Computed values

## monoclinic Ga2O3
PBE+D3 results
remark: doubtful: it includes the strain energy of another functional's geometry
E_f: -1.86 eV per atom
experiment: formation enthalpy -256 kcal/mol

## (111)-oriented Si-I surface, 9.4 Å film, hydrogen-capped
PBE0@PBE results
ionization potential (IP): 5.50 eV

## (11-20)-oriented Ge3Sn surface in P3m1, 6.2 Å film, hydrogen-capped
WC results
ionization potential (IP): 4.88 eV

## gadolinium palladium phosphide GdPd2P2 in I4/mmm, (100)-oriented surface, 6.2 Å film
DFT-PBE results
maximum spin magnetic moment on a single atom: 6.931 Bohr magnetons

## titanium tin sulfide TiSn4S10 in C2/m
PET-MAD-S 1.6+D3(BJ) (machine-learned potential) results
lowest Γ-point phonon frequency excluding acoustic modes (imaginary reported as negative): -26.83 cm^-1

## YRu3B2 in P6/mmm, neutral B vacancy, 36-atom cell, from the pure elements
PET-MAD-S 1.6 (machine-learned potential) results
E_f: 2.23 eV

## Hf2ZrSnO8 in I-42m
DFT (LDA) results
remark: doubtful: it includes the strain energy of another functional's geometry
E_f: -3.38 eV per atom

## intermetallic PtAuIn4 in R-3m
DFT-PBE results
average volume per atom: 23.6 A^3/atom

## SiC in Iba2
GFN1-xTB (tight binding) results
average volume per atom: 10.8 A^3/atom
experiment: SiC (R3m): volume 10.33 Å³/atom (diffraction)

## TiSi3C4 in P-43m
DFT-PBEsol results
bulk modulus B0: 204 GPa

## (001)-oriented rock-salt ZrN surface, 13.7 Å film
r2SCAN+rVV10 results
N(E) within ~0.2 eV of EF: 0.298 states/eV per atom

## (11-20)-oriented CuPt-type Ga2AsSb surface, 4.2 Å film
DFT-PBE results
ionization potential (IP): 4.89 eV

## Ga6N5As in P3m1, Sn_Ga center (site 2 of 6), 16.7% Sn
revPBE results
N(E) within ~0.4 eV of EF: 0.197 states/eV per atom

## vacancy-ordered double perovskite Cs2TiCl6
DFT-PBE results
remark: doubtful: it includes the strain energy of another functional's geometry
E_f: -1.87 eV per atom
experiment: formation enthalpy -1797 kJ/mol

## SnSi2O6 in C2, Ga substituting for Sn, 1 in 4
DFT-PBEsol results
substitution energy E_sub: 1.16 eV

## PdNiAgIn2 in P3m1, (11-20) surface, 8.7 Å film
DFT-PBEsol results
average nearest-neighbor distance: 2.623 Å
slab thickness between the outermost nuclei: 6.853 Å
minimum nearest-neighbour distance: 2.521 Å

## RuCo in R-3m
DFT-PBEsol results
remark: not the ground state
unit-cell parameter a: 2.581 Å
lattice parameter c: 12.38 Å
density: 11.16 g/cm³
average nearest-neighbor distance: 2.545 Å
minimum nearest-neighbour distance: 2.545 Å

## (11-20)-oriented Ga3PAsSb surface in P3m1, 4.1 Å film
SevenNet-l3i5 (machine-learned potential) results
surface energy: 0.42 J m-2

## SbPO4 in P2_1/m, 2D sheet, 2 layers
PBE+D4 results
remark: doubtful
harmonic mean of the directional hole effective masses: 1.651 m_0

## intermetallic WCuAl4 in Cmme, Li_Cu center, 1 in 6
DFT-PBEsol results
substitution energy E_sub: 0.42 eV

## tantalum niobium carbide TaNb2C3 in I4/mmm
DFT-PBEsol results
N(E) within ~0.2 eV of EF: 0.300 states/eV per atom

## (010)-oriented chalcostibite CuSbS2 surface, 3.8 Å film
PBE+D3 results
ionization potential (IP): 4.94 eV
experiment: CuSbS2 (Pnma): ionisation energy 4.98 eV (XPS)

## In5P4As in Imm2
DFT-PBEsol results
theoretical minimum direct band gap: 0.228 eV

## BiSbSTe2 in R3m
PET-MAD-S 1.6+D3(BJ) (machine-learned potential) results
average volume per atom: 30.6 A^3/atom

## GaAl7N6P2 in P1, neutral V_N center (site 5 of 6), 32-atom cell
vdW-DF-C09 results
remark: doubtful
total spin magnetic moment of the cell: 0.399 Bohr magnetons
maximum spin magnetic moment on a single atom: 0.094 Bohr magnetons

## Cd2AsCl in R3m, (11-20) surface, 4.4 Å film
PBE+D3(BJ) results
remark: doubtful: it includes the strain energy of another functional's geometry
surface energy: 0.27 J m-2

## intermetallic AuSn4 in C2/c, neutral O_i center, 30-atom cell, Au-rich
MACE-MPA-0 (machine-learned potential) results
E_f: -1.95 eV

## indium gallium magnesium oxide InGaMgO4 in R3m, (11-20)-oriented surface, 5.0 Å film
DFT-r2SCAN results
theoretical VBM–CBM gap: 2.10 eV

## 1T-SnSe2 in P-3m1
PBE+D3(BJ) results
CBM effective mass: 0.26 m_0
experiment: electron mass 2.9 m_e (trigonal, density-of-states)

## (111)-oriented fcc Co surface, 10.0 Å film
DFT-PBEsol results
N(E) within ~0.2 eV of EF: 1.137 states/eV per atom
spin polarization around the Fermi energy: -73.43 %
maximum spin magnetic moment on a single atom: 1.694 Bohr magnetons

## ZrO2, (010) film, about 8 Å thick
HSE06@PBE results
ionization potential (IP): 4.90 eV

## LiNbO3-type ZnGeO3 in R3c, (11-20) surface, 5.1 Å film
DFT-PBE results
theoretical minimum direct band gap: 1.433 eV